DFT results

When Al₃NiPtCo [No. 38] is calculated with r2SCAN, the net spin moment is 0.25 μB per atom.

We ran r2SCAN on Al₂CoIr [No. 123] and found that its net spin moment is 0.10 μB per atom.

When cubic perovskite barium ruthenate [No. 221] is calculated with PBEsol, the net spin moment is 0.25 μB per atom. In experiments on BaRuO3 (Pm-3m), the saturation moment per atom is 0.16 μB (3C cubic perovskite).

When FeBC [No. 187] is calculated with LDA, the net spin moment is 0.88 μB per atom.

When Ni₂Rb₃KO₄ [No. 38] (-1.2% biaxial strain in the (001) plane) is calculated with HSE06, the net spin moment is 0.40 μB per atom.

We ran PBE+U on Pt₂CoIrO₆ [No. 65] and found that its net spin moment is 0.34 μB per atom.

We ran PBE on a sheet of CoPtBr4 and found that its net spin moment is 0.54 μB per atom.

When B1 iron(II) oxide (-1% biaxial strain in the (001) plane) is calculated with LAK, the net spin moment is 2.00 μB per atom.

We ran LAK on La2FeAlO6 [P4/mmm] and found that its net spin moment is 0.24 μB per atom.

When a two-dimensional (2D) nanosheet of WCoS₂Br₂ is calculated with revPBE (remark: doubtful), the net spin moment is 0.26 μB per atom.

We ran PBEsol on PdCo [No. 187] (on the lattice of CoAg) and found that its net spin moment is 1.11 μB per atom. Measurements on unstrained PdCo (phase not stated) find a saturation moment per atom of 1.16 μB.

When NiCoIrTi [No. 47] is calculated with PBEsol, the net spin moment is 0.20 μB per atom.